First-principles data

1. Ti2InAl (space group P4/mmm): r2SCAN+rVV10+SOC cell volume per atom 17.3 Å^3/atom
2. SnSiAs2S2 (space group #1): PET-OMat-S+D3(BJ) (machine-learned potential) cell volume per atom 24.6 Å^3/atom
3. Li3AlGa2O6 (space group #12): SevenNet-0 (machine-learned potential) cell volume per atom 8.9 Å^3/atom
4. TiWGe2Si2 (space group #22): DFT-HSE06 cell volume per atom 14.5 Å^3/atom
5. Ti4CuAg5 (space group #38): PET-OMat-S (machine-learned potential) cell volume per atom 16.9 Å^3/atom
6. PdPt3Se8 (space group R-3): DFT (LDA) cell volume per atom 18.9 Å^3/atom
7. Zn5Cd3S2Se4Te2 (space group #8): MACE-MPA-0 (machine-learned potential) cell volume per atom 26.6 Å^3/atom
8. CdTiTeO6 (space group #149): DFT-HSE06 cell volume per atom 12.4 Å^3/atom
9. TlSO2F (space group #11): SevenNet-0 (machine-learned potential) cell volume per atom 20.5 Å^3/atom
10. Ba3Nb2CrO9 (space group #164): r2SCAN+rVV10 cell volume per atom 13.2 Å^3/atom
11. Zr3Nb2N5 (space group C2/m): r2SCAN+SOC cell volume per atom 11.6 Å^3/atom
12. LiSrAs (space group #62): DFT-r2SCAN cell volume per atom 23.2 Å^3/atom [experiment: volume = 23.13 Å³/atom (295 K, diffraction)]
13. NbNiSi2 (space group #129): DFT-PBEsol cell volume per atom 13.5 Å^3/atom
14. Cs2Rb2AgAu3S2Se2 (space group P1): DFT-HSE06 (remark: doubtful: the cells may differ in a second way, such as a distortion that only some of them made, so their differences needn't come from the stated change) cell volume per atom 39.1 Å^3/atom
15. AgSnSb (space group #216): AM05 cell volume per atom 25.4 Å^3/atom
16. Ti2WCo (space group #65): DFT-PBEsol cell volume per atom 14.1 Å^3/atom
17. BiSbSeTe2 (space group #8): MACE-MPA-0+D3(BJ) (machine-learned potential) cell volume per atom 31.1 Å^3/atom
18. CaNi3Cu2 (space group Cmmm): DFT-PBEsol cell volume per atom 13.6 Å^3/atom
19. Fe3Al2Si3 (space group #2): DFT-PBEsol cell volume per atom 12.0 Å^3/atom [experiment: volume = 12.54 Å³/atom (293 K, diffraction)]
20. AuF2 (space group #64): rVV10 cell volume per atom 15.7 Å^3/atom
21. CoPtNi3Al3 (space group #38): DFT-HSE06 cell volume per atom 11.9 Å^3/atom
22. Ta2Pd4Au3 (space group #12): MACE-MPA-0 (machine-learned potential) cell volume per atom 16.3 Å^3/atom
23. Ni3Cd4 (space group I4/mmm): DFT-PBEsol cell volume per atom 15.3 Å^3/atom
24. Sr2CuAsO (space group #11): DFT-PBEsol cell volume per atom 20.6 Å^3/atom